DFT results

Al2BP2As (P3m1), (11-20) surface, 9.2 Å film; HSE; calculated smallest direct gap 1.403 eV
Cu2GeSe3 (Cmc21), (110) surface, 11.7 Å film; LDA+U; calculated smallest direct gap 0.700 eV [experimental value: bulk Cu2GeSe3 (Imm2): band gap 0.78 eV (direct)]
CsRbCaCl₄, (100) film, about 8 Å thick; HSEsol; calculated smallest direct gap 5.803 eV
MgSnN2 (I-42d), (110) surface, 6.8 Å film; HSE; calculated smallest direct gap 1.992 eV [experimental value: bulk MgSnN2 (alloy, Fm-3m): band gap 2.3 eV]